Computed values

| Compound | Space group | Case | Method | Remark | Result | observed |
|---|---|---|---|---|---|---|
| HfNiGeSi | Pmn2_1 | under biaxial strain of +1.2% in the (010) plane | SevenNet-0 (machine-learned potential) | doubtful: it relaxed to a cell whose proportions differ from the given one's by over 8% | strain energy Es 2.053 meV atom⁻¹; avg. in-plane stress (+ = tension) 1.698 GPa | - |
| ZnCdGaSc3O8 | R3m | - | MACE-MPA-0 (machine-learned potential) | - | ΔHf -2.7 eV atom⁻¹ | - |
| PtNi3Si4 | Pm | under biaxial strain of -1% in the (100) plane | PET-OMat-S (machine-learned potential) | - | cell volume per atom 13 Å³ per atom | - |
| Co3V4Sn4 | P3m1 | on the lattice of Co3Ni4Sn4 | PBEsol | - | calculated Eg 0.0 eV | - |
| strontium copper tungstate | Fm-3m | at 2 GPa | r2SCAN | - | near-Fermi-level density of states (DOS, window half-width ≈ 0.2 eV) 0.197 states/eV per atom; spin polarisation near the Fermi level -100 %; largest single-site spin moment (m_max) 0.672 μB | Sr2CuWO6 (I4/m) at ambient pressure: ordered moment 0.57 μB (for Cu, 3 K, high-flux neutron powder diffraction) |
| CdAl2Se2Te2 | P1 | - | PBEsol | - | electron effective mass m* 0.20 m₀ | - |
| 3C-silicon carbide | - | -1.5% [001] uniaxial strain | MEAM (force field) | without LO-TO splitting | highest optical phonon frequency at Γ 1152 cm^-1 | unstrained SiC (3C (zinc blende), F-43m): highest zone-centre phonon 797.5 cm⁻¹ (292 K, FTIR reflectance) |
| LaYGa2O6 | P4/mmm | - | PBE | - | G_VRH 96.69 GPa; VRH-averaged elastic modulus E 245.8 GPa; stiffness matrix element C11 307.2 GPa; stiffness matrix element C12 117.8 GPa; stiffness matrix element C13 111.4 GPa | - |